| Compound | Symmetry | System | Theory | Result | experiment |
|---|---|---|---|---|---|
| S2Zr | P-3m1, no. 164 | ε_biax = -0.5% in the (0001) plane | B3LYP | calculated smallest valence-to-conduction band gap at the same k-point 2.619 eV | - |
| N6NbTa5 | P-6, no. 174 | - | SevenNet-0 (machine-learned potential) | bulk modulus B_0 299 GPa | - |
| O5SnW | Pm, no. 6 | - | PET-OMat-S (machine-learned potential) | bulk modulus B_0 115 GPa | - |
| Co4Pd | I4/mmm, no. 139 | - | GGA-PBEsol | spin polarization P close to the Fermi level -71.27 %; maximum site-projected spin moment 1.708 μ_B; orientationally averaged unscreened plasma frequency 6.390 eV; ħω_p,ab 6.767 eV; c-axis Drude plasma frequency 5.561 eV; ρ × λ (directional average) 5.971 10⁻¹⁶ Ω m² | - |
| AlLaO6PbSn | F-43m, no. 216 | - | GGA-PBE | formation energy from the elements -2.28 eV/atom | - |
| AsBa3CrSb2 | Cmce, no. 64 | - | GGA-PBE | length of lattice vector a 20.93 angstrom; lattice parameter b 7.188 angstrom; unit-cell parameter c 13.76 angstrom | - |
| C15 NaPt2 | Fd-3m | at 2.5 GPa | optB88-vdW | near-Fermi-level density of states (DOS, window half-width ≈ 0.2 eV) 0.398 states/eV per atom | - |
| MnZnO2 | P3m1 | +3% biaxial strain in the (0001) plane, other dimensions held | GGA-PBE | net magnetization 1.24 μB/atom | - |
| GeN2OSi | Cm, no. 8 | ε_biax = -0.75% in the (001) plane | HSE06@PBE | calculated bandgap energy 5.03 eV | - |
| CrInO5Sc | Cmc21, no. 36 | - | PBE+U | formation energy from the elements -2.55 eV/atom | - |
| hcp Ni | P63/mmc, no. 194 | ε_biax = -0.8% in the (11-20) plane | CHGNet 0.3.0 (machine-learned potential) | softest optical mode frequency at q = 0 (negative if unstable) 153.1 1/cm | - |
| rutile GeO2 | P42/mnm, no. 136 | +2% axial strain along [001] at fixed cross-section | GGA-PBE | directionally averaged hole effective mass (harmonic mean) 1.415 m_0; elastic strain energy 5.567 meV/atom; σ (uniaxial, tension positive) 8.776 GPa | - |
| AuNi | R-3m, no. 166 | ε_biax = -2% in the (0001) plane | MACE-MPA-0 (machine-learned potential) | elastic strain energy 10.03 meV/atom; average in-plane stress (tensile positive) -5.804 GPa | - |
| ordered In0.5Ga0.5S0.5Se0.5 | P-6m2, no. 187 | - | rSCAN | directionally averaged hole effective mass (harmonic mean) 0.340 m_0 | - |
| Ir2NiSi4Ti | Pm, no. 6 | - | GGA-PBE | length of lattice vector a 4.834 angstrom; lattice parameter b 3.777 angstrom; unit-cell parameter c 6.317 angstrom; mass density 8.803 g cm⁻³; mean nearest-neighbor separation 2.354 angstrom; β angle of the conventional unit cell 99.31 degrees | - |
| cubic CaO3Ru | - | lattice fixed to that of SrRuO3 | LDA | near-Fermi-level density of states (DOS, window half-width ≈ 0.2 eV) 0.723 states/eV per atom; spin polarization P close to the Fermi level 14.48 %; maximum site-projected spin moment 0.810 μ_B | - |
| ordered PbHf0.5Ti0.5O3 | Pmm2, no. 25 | ε_biax = -1.6% in the (001) plane | PBE+U | electron effective mass m* 0.33 m_0 | - |
| CoFeMn2 | Immm, no. 71 | ε_biax = +1.6% in the (001) plane | GGA-PBEsol | maximum distance from Fe to its first-shell neighbors 2.437 angstrom; lattice strain perpendicular to the (001) planes -1.094 % | - |
| Au | Fm-3m, no. 225 | - | r²SCAN | atomic volume 17.6 Å³/atom | volume = 16.88 Å³/atom (293 K, diffraction) |
| Sb2Te3 | R-3m, no. 166 | - | LDA | atomic volume 30.5 Å³/atom | volume = 31.97 Å³/atom (302 K, diffraction) |
| Ba2NbO6Sn | Fm-3m, no. 225 | 6 GPa | GGA-PBEsol | atomic volume 13.4 Å³/atom | - |
| La2NP | R-3m, no. 166 | ε_biax = -1.5% in the (0001) plane | GGA-PBE | length of lattice vector a 3.926 angstrom; unit-cell parameter c 20.16 angstrom; mass density 5.973 g cm⁻³; mean nearest-neighbor separation 2.767 angstrom; minimum first-shell distance around P 2.945 angstrom; maximum distance from P to its first-shell neighbors 2.945 angstrom | - |
| CGe5Si6 | P3m1, no. 156 | +3% biaxial strain parallel to (0001), zero out-of-plane strain | GGA-PBE | near-Fermi-level density of states (DOS, window half-width ≈ 0.4 eV) 0.080 states/eV per atom | - |
| ordered Ge0.75Si0.25O2 | C2/m, no. 12 | uniaxial strain ε = -2.4% along [001] | GW (G0W0@PBE) | calculated bandgap energy 4.83 eV | - |